DFT results

## LaPtScSi2 (space group I-4m2, No. 119)
r2SCAN results
volume: 20 Å³/atom

## SiZn2 (space group Fm-3m, No. 225)
vdW-DF3-opt1 results
volume: 17 Å³/atom

## InSc2Zr (space group P4/mmm, No. 123)
r2SCAN+D3(BJ)-ATM results
volume: 23 Å³/atom

## α-elemental tin (space group Fd-3m, No. 227), biaxial ε∥ = -0.5%, (110) plane
GFN1-xTB (tight binding) results
volume: 34 Å³/atom
lab value: unstrained Sn (Fd-3m): volume = 34.19 Å³/atom (diffraction)

## BeKP2Rb3 (space group R3m, No. 160)
PET-OMat-S (machine-learned potential) results
volume: 36 Å³/atom

## Cu2InAlOSe3 (space group P1)
PBEsol results
volume: 19 Å³/atom

## Te (space group P3121), at 1.5 GPa
HSE06 results
volume: 33 Å³/atom
lab value: Te (P3121) at ambient pressure: volume = 33.94 Å³/atom (diffraction)

## FeGeRuZr (space group F-43m, No. 216)
AM05 results
volume: 14 Å³/atom

## BiIn2SbTe6 (space group Cm, No. 8)
BEEF-vdW results
volume: 35 Å³/atom

## Mo2NiAl3 (space group R-3m)
MS-B86bl results
volume: 14 Å³/atom

## B2 InPd
HSE06 results
volume: 17 Å³/atom

## AuBa2Cu (space group Amm2, No. 38)
r2SCAN results
volume: 33 Å³/atom

## Al4In3P7 (space group R3m, No. 160), uniaxial strain ∥ [1-100]: +2.4%
PBEsol results
volume: 23 Å³/atom

## tantalum disulphide (TaS2) (space group R-3m, No. 166)
vdW-DF results
volume: 22 Å³/atom
lab value: TaS2 (Fmm2): volume = 35.06 Å³/atom (diffraction)

## GaNb3 (space group Pmmn, No. 59)
PET-OMAD-S (machine-learned potential) results
volume: 17 Å³/atom
lab value: GaNb3 (Pm-3n): volume = 17.21 Å³/atom (diffraction)

## NiAs-type CuSn
optB88-vdW results
volume: 20 Å³/atom
lab value: volume = 19.33 Å³/atom (diffraction)